At the GGA-PBEsol level, Au₃Ga₂B (space group Pmm2, no. 25) shows a computed VBM–CBM gap of 0.00 eV.
According to GGA-PBEsol, Cu2SnSb (space group R3m) has a lowest q = 0 optical phonon frequency ν_opt (minus sign if imaginary) of 90.73 1/cm, a phonon-induced electrical resistivity parallel to the basal plane at 300 K of 15.90 μΩ cm, a ρc (phonon-limited, 300 K) of 14.27 μΩ cm, an electron-phonon coupling strength λ of 0.755 and a conduction-electron mean free path at 300 K of 6.367 nm.
According to MACE-MPA-0 (machine-learned potential), Zr₄GaSi (space group I422, no. 97) has a G_VRH of 59.02 GPa, a Hill Young's modulus EH of 149.7 GPa, a second-order elastic constant C11 of 167.2 GPa, a second-order elastic constant C12 of 92.32 GPa, a second-order elastic constant C13 of 74.00 GPa and a second-order elastic constant C33 of 156.3 GPa.
According to HLE17, Fr₃OBr (space group P6₃/mmc, no. 194) has an electron effective mass of 0.36 m0.
At the HSE level, MgK₂ZnF₆ (space group Fm3̄m, no. 225) shows an E_f of -3.06 eV atom⁻¹.
According to WC, zinc-blende aluminum phosphide (space group F4̄3m, no. 216) (+1.5% [110]/[001] shear strain) has a computed VBM–CBM gap of 1.40 eV. Experiment gives unstrained AlP (F-43m) a band gap of 2.45 eV (300 K, indirect absorption edge).
At the MACE-MPA-0 (machine-learned potential) level, VCu₅ (space group Cmmm, no. 65) (remark: not the ground state) shows an E_f of 0.13 eV atom⁻¹.
According to GGA-PBEsol, Ge (space group Cmmm) (remark: doubtful) has an atomic volume of 18.4 Å^3/atom. Measurements on Ge (Fd-3m) find a volume of 22.64 Å³/atom (298 K, diffraction).